DFT results

HSE06 hybrid DFT run on Ca3N2 in C2/m, (100) surface, 12.1 Å film finished: calculated electronic band gap = 1.16 eV; vs experimental value: bulk Ca3N2 (α, anti-bixbyite, Ia-3): band gap 1.55 eV
HSEsol run on BaMgO2 in P3121 finished: calculated electronic band gap = 4.73 eV
PBEsol+DMFT run on (100) tetragonal Li1 O6 Ru1 Sr2 surface in I4/m, t_film = 8.2 Å finished: calculated electronic band gap = 0.00 eV
DFT-LDA run on Ti2Ni2Ga in P4/mbm, (100) surface, 10.0 Å film finished: calculated electronic band gap = 0.00 eV
r²SCAN+D3(BJ) run on HfTa2TiSe8 in Cm finished: calculated electronic band gap = 0.00 eV
r2SCAN meta-GGA run on trigonal Si2 Te3 in P-31m finished: calculated electronic band gap = 0.00 eV; vs experimental value: Si2 Te3 (hexagonal, P-31c): band gap 1.89 eV
HSE06 hybrid DFT run on (110) monoclinic Ga1 O4 Ta1 surface in C2/m, t_film = 10.8 Å finished: calculated electronic band gap = 5.35 eV; vs experimental value: bulk Ga1 O4 Ta1 (P2/c): band gap 4.61 eV (powder, diffuse reflectance)
HSE06 hybrid DFT run on monoclinic F8 Sn2 Zr1 in C2/m finished: calculated electronic band gap = 4.99 eV
HSE06 hybrid DFT run on orthorhombic Cs1 K1 Mg1 S4 Sn1 in I222 finished: calculated electronic band gap = 3.61 eV
r2SCAN meta-GGA run on orthorhombic Al1 Mn1 Si1 in Pnma finished: calculated electronic band gap = 0.82 eV
PBEsol+DMFT run on (100) orthorhombic Fe1 La1 Si2 surface in Cmcm, t_film = 6.2 Å finished: calculated electronic band gap = 0.00 eV
HISS run on orthorhombic Ba2 Bi2 Zn1 in Ibam finished: calculated electronic band gap = 0.68 eV